DFT results

In the lab, ZrGa (I41/amd) shows a volume of 19.20 Å³/atom (diffraction).
Task: estimate the r²SCAN result for ZrGa (I41/amd).
Answer: atomic volume 19.2 Å³/atom

Task: estimate the HSE result for K2Pb2Te3 (C2/c).
Answer: calculated direct band gap 1.17 eV and calculated band gap in the presence of spin-orbit coupling 0.64 eV

Task: estimate the r²SCAN+rVV10 result for Ta2GaC MAX phase.
Answer: shear modulus of elasticity 124 GPa and Young's modulus 312 GPa

Q: What does r²SCAN give for ZnZrF6 (R-3)?
A: The atomic volume is 14.7 Å³/atom.

Task: estimate the r²SCAN result for Al(SO4)(OH) (C2/c).
Answer: formation energy -2.00 eV per atom

Q: What does r²SCAN give for Ba2Zr5O9 (P4/mmm)?
A: The elongation of the Wulff polyhedron is 1.05, the flatness of the Wulff construction is 1, the percentage area of the main crystallographic form in the equilibrium habit is 32 %, the area-weighted mean surface energy from the Wulff construction is 1.18 J m⁻², the formation energy E_f of 5 nm NPs is -3.075 eV per atom and the Wadell sphericity of the Wulff polyhedron is 0.89.

Q: What does GGA-PBEsol give for HfCuGa (P63/mmc)?
A: The bulk modulus B is 142 GPa.

Task: estimate the r²SCAN result for the FeCo4Al (11-2) surface (C2/m).
Answer: E_surf 2.37 J m⁻²